Simulation summary

| compound | space group | case | functional | remark | result | experiment |
|---|---|---|---|---|---|---|
| spinel mercury thiochromite | - | - | DFT-PBEsol | - | volume 19 Å³/atom | - |
| elemental antimony | Pm-3m, no. 221 | at 8 GPa | PET-OMat-S (machine-learned potential) | - | volume 27 Å³/atom | Sb (Pm-3m) at ambient pressure: volume 31.55 Å³/atom (diffraction) |
| ScBi2FeO6 (scandium bismuth iron oxide) | R3, no. 146 | +1.5% uniaxial strain along [0001] | DFT-PBEsol | not the ground state | strain averaged over the two transverse directions -0.248 % | - |
| Mn2SeSO8 | Amm2, no. 38 | spins ferromagnetic | DFT-r2SCAN | - | lattice constant a 6.783 Å; unit cell dimension b 5.443 Å; unit cell dimension c 8.167 Å; mass density 3.843 g/cm3; mean NN distance 1.650 Å | - |